Q: What does PBEsol+D3(BJ) give for In2AlAsSb2 (space group P3m1) (+3% biaxial strain in the (0001) plane, other dimensions held)?
A: The calculated electronic band gap is 0.0 eV.

Task: estimate the GGA-PBEsol result for Si2SnGe (space group P31m).
Answer: calculated electronic band gap 0.2 eV

Q: What does r²SCAN give for rock-salt RbBr (space group Fm-3m) (-1% biaxial strain in the (001) plane)?
A: The calculated electronic band gap is 4.9 eV.
As measured, unstrained RbBr (Fm-3m) has a band gap of 7.7 eV (single crystal).

Q: What does HSEsol give for Na4PbCTe (space group R3m)?
A: The calculated electronic band gap is 1.6 eV.

Q: What does WC give for YGaN2 (space group P4/mmm) (at p = 3 GPa)?
A: The calculated electronic band gap is 0.0 eV.

Task: estimate the GFN1-xTB (tight binding) result for a 2D sheet of Nb2ReMoS8.
Answer: calculated electronic band gap 0.0 eV

Task: estimate the PBE0@PBE result for ZrPtS4 (space group C2/m) (under uniaxial strain of +1.6% in the [001] direction).
Answer: calculated electronic band gap 1.7 eV

Q: What does HSE06@PBE give for a sheet of ZnSnBr6?
A: The calculated electronic band gap is 3.2 eV.

Task: estimate the GGA-PBE result for Cd2PI (space group P3m1) (+3% uniaxial strain along [11-20]) (remark: doubtful: so small a gap may close between the k-points).
Answer: calculated electronic band gap 0.0 eV

Task: estimate the MS2 result for Y2Sc2GaN5 (space group R3m) (-2% (0001) biaxial strain).
Answer: calculated electronic band gap 0.6 eV

Task: estimate the GGA-PBE result for Pt2ZnAg (space group P4/mmm).
Answer: calculated electronic band gap 0.0 eV

Q: What does HSE06@PBE give for TaNbO5 (space group Pm) (under uniaxial strain of +3% in the [001] direction)?
A: The calculated electronic band gap is 3.8 eV.

Task: estimate the r²SCAN result for beta-quartz silica (at p = 2 GPa).
Answer: calculated electronic band gap 6.1 eV
In experiments on SiO2 (P3221) at ambient pressure, the optical gap is 9.65 eV (low-loss EELS onset).

Q: What does GGA-PBEsol give for iron(II) fluoride (FeF2) (space group P42/mnm) (uniaxially strained by +2% along [110], zero transverse strain) (remark: not the ground state)?
A: The calculated electronic band gap is 0.0 eV.

Task: estimate the WC result for Pr2O3 (space group P-3m1) (+1% uniaxial strain along [0001]).
Answer: calculated electronic band gap 0.0 eV
In the lab, unstrained Pr2O3 (hexagonal, P-3m1) shows a band gap of 3.8 eV.

Task: estimate the r2SCANh result for tetragonal PbTiO3 (space group P4mm).
Answer: calculated electronic band gap 3.0 eV

Q: What does WC+SOC give for a 2D sheet of ZrSSe (biaxial in-plane strain ε = +1.6%)?
A: The calculated electronic band gap is 0.7 eV.

Q: What does GGA-PBE give for cubic perovskite sodium niobate?
A: The calculated electronic band gap is 1.7 eV.
Measurements on it find an optical gap of 3.29 eV (cubic, powder, polymerised gel synthesis, UV-visible absorption).

Task: estimate the GGA-PBE result for AlPO4 (space group I-4).
Answer: calculated electronic band gap 5.7 eV
When AlPO4 (phase not stated) is measured, the optical gap is 8.1 eV.

Q: What does WC give for ordered KTa0.5Nb0.5O3 (space group Fm-3m)?
A: The calculated electronic band gap is 1.8 eV.
Measurements on KTa0.5Nb0.5O3 (alloy) find a band gap of 3.6 eV.

Q: What does PBE0 give for Mg4ZnCdO6 (space group Pm) (+0.5% (001) biaxial strain)?
A: The calculated electronic band gap is 4.8 eV.

Task: estimate the r2SCAN+rVV10 result for β-hafnium nitride iodide.
Answer: calculated electronic band gap 1.2 eV

Q: What does GGA-PBEsol give for ordered HgSe0.5Te0.5 (space group P3m1) (under uniaxial strain of -1.2% in the [11-20] direction) (remark: doubtful: the gap is so narrow that the bands may be crossed or inverted)?
A: The calculated electronic band gap is 0.0 eV.

Q: What does r²SCAN give for HfGe3O8 (space group Cmmm)?
A: The calculated electronic band gap is 2.6 eV.